δ-GaSe in P63mc, sheet, 2 layers by PBE+D3(BJ) -> theoretical E_gap 1.50 eV; vs experiment: GaSe (P63mc): band gap = 3.5 eV (film, 1 layer, 77 K, scanning tunnelling spectroscopy)
TiNbRu2 in Fm-3m, no. 225 by optB88-vdW (remark: doubtful: it includes the strain energy of another functional's geometry) -> heat of formation -0.48 eV/atom
NiGa2S4 in P-3m1, no. 164, two-dimensional structure, 2 layers thick by r²SCAN+D3(BJ) (remark: not the ground state) -> ionization potential (IP) 4.85 eV
Ag, (001)-oriented surface, 10.1 Å slab by GGA-PBEsol -> D(E) averaged from about 0.2 eV below to about 0.2 eV above EF 0.257 states/eV per atom
LuScNi2Sb2 in R3m, no. 160, neutral Ni vacancy (next to 3 Lu, 4 Sb and 1 Sc), 24-atom cell, chemical potentials of the pure elements by r²SCAN -> ΔEf 0.75 eV
InAlTe3 in R-3, no. 148, (0001)-oriented surface, 13.0 Å slab by GGA-PBEsol (remark: doubtful) -> D(E) averaged from about 0.2 eV below to about 0.2 eV above EF 0.126 states/eV per atom
Th3B2C3 in P2/m, no. 10 by r²SCAN -> D(E) averaged from about 0.2 eV below to about 0.2 eV above EF 0.316 states/eV per atom
WAs in I41md, no. 109, (110)-oriented surface, 7.1 Å slab by PET-OMAD-S (machine-learned potential) -> surface energy 1.51 J m-2
Co3NiSi8 in Cmmm, no. 65, neutral Co vacancy (site 2 of 2), supercell of 24 atoms by GGA-PBE -> D(E) averaged from about 0.4 eV below to about 0.4 eV above EF 0.281 states/eV per atom
CoNi2Cu in P4mm, no. 99 by GGA-PBE (remark: without LO-TO splitting) -> maximum zone-center phonon frequency (no LO-TO splitting) 278 cm^-1
Ba2HfZrS6 in P4/mmm, no. 123 by GGA-PBE -> cell volume per atom 25.4 Å³/atom
Ta2NiSe5 in Cmcm, no. 63, two-dimensional structure, 1-layer slab by PBE+D3(BJ) -> D(E) averaged from about 0.2 eV below to about 0.2 eV above EF 0.222 states/eV per atom
TaMnSi4 in C2/m, no. 12, (100)-oriented surface, 15.6 Å slab by PET-OMat-S (machine-learned potential) -> surface energy 1.35 J m-2
ZnAl3C3 in R3m, no. 160, neutral Zn vacancy, supercell of 28 atoms by r²SCAN -> D(E) averaged from about 0.4 eV below to about 0.4 eV above EF 0.444 states/eV per atom
WMoSe2Te2 in P-6m2, neutral W interstitial, 24-atom cell by rev-vdW-DF2 -> maximum displacement of a host atom from its unrelaxed position 1.183 angstrom
chalcopyrite ZnSiP2, neutral Zn vacancy, supercell of 32 atoms by HSE (remark: doubtful: the moment doesn't fit the electron count, so bands are partly filled on this k-mesh) -> theoretical largest spacing between adjacent energy levels near the Fermi level 1.244 eV, theoretical energy gap between occupied and unoccupied states 0.000 eV, net spin magnetisation per cell 1.75 μB, largest local spin magnetic moment μ_spin 0.186 μB; vs experiment: undoped ZnSiP2 (chalcopyrite, I-42d): band gap = 2.07 eV (298 K, pseudodirect, possibly indirect)
HfZrCl8 in P-1, no. 2 by DFT-LDA -> theoretical E_gap 3.47 eV
IrCo in R-3m, no. 166, (11-20)-oriented surface, 8.0 Å slab by SevenNet-l3i5 (machine-learned potential) (remark: not the ground state) -> surface energy 3.21 J m-2
HgZnSeTe in P3m1, no. 156 by GGA-PBE -> Voigt–Reuss–Hill shear modulus 16.96 GPa, VRH Young's modulus 44.89 GPa, elastic tensor component C11 64.82 GPa, elastic tensor component C12 33.01 GPa, elastic tensor component C13 25.90 GPa, elastic tensor component C33 82.83 GPa
CdMgZn2S2Se2 in P2, no. 3 by GGA-PBEsol -> speed of sound (longitudinal, polycrystalline) 4.554 km s⁻¹, S-wave velocity of the polycrystalline material 2.235 km s⁻¹, Debye temperature from elastic wave velocities 262.9 K
CrTaO4 in I41md, no. 109, (110)-oriented surface, 7.0 Å slab by GGA-PBE -> magnetic moment 0.50 μ_B/atom
3C-SiC in F-43m, no. 216, (110)-oriented surface, slab thickness 10.8 Å, H-passivated by GGA-PBE -> distance between the slab's top and bottom atomic planes, not counting H 9.259 angstrom, shortest distance between non-H atoms 1.875 angstrom
LiNiO2 in C2/m, no. 12, (100)-oriented surface, 4.7 Å slab by DFT-LDA (remark: doubtful: it includes the strain energy of another functional's geometry) -> surface energy 1.42 J m-2
AgInAsI in R3m, no. 160, (11-20)-oriented surface, 4.3 Å slab by GGA-PBE -> ionization potential (IP) 5.27 eV
BaTiO3 in Cmm2, no. 35, H on the O site (6-fold site), (110)-oriented, in-plane biaxial strain of +2.4%, 1 of 18 sites doped by GGA-PBE -> substitution energy E_sub 4.17 eV
NbW2MoSi8 in Cmmm, no. 65 by PET-OMat-S (machine-learned potential) -> cell volume per atom 13.9 Å³/atom
B2 CoAl in Pm-3m, no. 221 by r²SCAN (remark: doubtful) -> D(E) averaged from about 0.4 eV below to about 0.4 eV above EF 0.365 states/eV per atom
FeB-type TiSi, (100)-oriented surface, 16.3 Å slab by r²SCAN -> D(E) averaged from about 0.2 eV below to about 0.2 eV above EF 0.446 states/eV per atom
Sc2SeTe2, neutral Sc vacancy in a sheet, 35-atom cell by GGA-PBE -> E_vac − EF 5.67 eV
Li2AgSn2 in I41/amd, no. 141, (001)-oriented surface, 9.9 Å slab by GGA-PBEsol -> surface energy 1.09 J m-2
In5P3As2 in Imm2, no. 44 by GGA-PBE -> a-axis length 4.269 angstrom, cell length b 21.36 angstrom, c-axis lattice parameter 6.030 angstrom, D_calc 4.934 g/cc, average nearest-neighbour interatomic distance 2.593 angstrom, minimum distance between any two atoms 2.576 angstrom
α-NiS in P63/mmc, no. 194, (10-10)-oriented surface, 9.0 Å slab by GGA-PBE -> E_vac − EF 5.37 eV